Simulation summary

With a Pourbaix diagram (r²SCAN, with tabulated energies of ions and oxides), we obtain for PtTe (R-3m) a share of its atoms other than O and H that dissolve or leave as gas at pH 1 and 0.8 V of 50 %, a volume of the solids with oxygen that it turns into at pH 1 and 0.8 V, over its own of 0.0 and a driving force to decompose in water at pH 1 and 0.8 V of 0.43 eV per atom.